Task: estimate the r2SCAN, at 300 K with vibrations result for cubic perovskite FeO3Sr.
Answer: mean atomic volume at room temperature (r²SCAN, lattice vibrations included) 11.43 A^3/atom

Q: What does r2SCAN, at 300 K with vibrations give for bcc Fe [Im-3m]?
A: The mean atomic volume at room temperature (r²SCAN, lattice vibrations included) is 11.92 A^3/atom.
Measurements on Fe (Im-3m) find a volume of 11.84 Å³/atom (diffraction).

Q: What does r2SCAN, at 300 K with vibrations give for intermetallic Fe7Ga [I4/mmm]?
A: The mean atomic volume at room temperature (r²SCAN, lattice vibrations included) is 12.03 A^3/atom.

Q: What does r2SCAN, at 300 K with vibrations give for Ga4SbAs3 [P-43m]?
A: The mean atomic volume at room temperature (r²SCAN, lattice vibrations included) is 24.39 A^3/atom.

Task: estimate the r2SCAN, at 300 K with vibrations result for rock salt SbY.
Answer: mean atomic volume at room temperature (r²SCAN, lattice vibrations included) 30.22 A^3/atom
In experiments on it, the volume is 29.28 Å³/atom (diffraction).

Q: What does r2SCAN, at 300 K with vibrations give for Rh4InAs3 [Imm2]?
A: The mean atomic volume at room temperature (r²SCAN, lattice vibrations included) is 16.57 A^3/atom.